Benchmark for C7NH3S (P1)

### Volume
| source | value | notes |
|---|---|---|
| PET-OMat-S+D3(BJ) (machine-learned potential) | 10.81 Å³/atom | calculated |
| measured | 10.49 Å³/atom | diffraction |